compound & symmetry & experiment & theory & result \\
\hline
Cs8Lu3Al5O16 & P2_1 & - & DFT-r2SCAN & E_form -2.78 eV/atom \\
Mg2AlTaN4 & P2/c & - & DFT-r2SCAN & E_form -1.32 eV/atom \\
CaC4O4 & I4_1/amd & - & DFT-r2SCAN & net magnetic moment μ 0.00 μB/atom \\
quadruple perovskite YCu3Fe4O12 & Im-3 & - & r2SCAN+U & largest site-resolved magnetic moment 3.90 Bohr magnetons; magnetization 0.00 T; energy advantage of parallel spin alignment over the best alternative arrangement -199 meV per magnetic atom \\
NbS2Cl2 & C2/m & volume 21.90 Å³/atom (diffraction) & r2SCAN+rVV10 & atomic volume 21.6 A^3/atom \\
CsV2OS2 & P4/mmm & - & r2SCAN+rVV10 & largest site-resolved magnetic moment 1.59 Bohr magnetons; magnetization 0.00 T; abs(P(E_F)) 0.0 %; energy advantage of parallel spin alignment over the best alternative arrangement -222 meV per magnetic atom \\
FePdF5 & P-1 & - & DFT-r2SCAN & E_form -2.07 eV/atom \\
nitronium nitrate (N2O5) & - & density 2000 kg/m³, or 2 g/cm³ (solid, 298 K) & r2SCAN+rVV10 & mass per unit volume 2.27 g/cm^3; formation energy with respect to competing phases 32 meV per atom; cohesive energy 3.58 eV/atom \\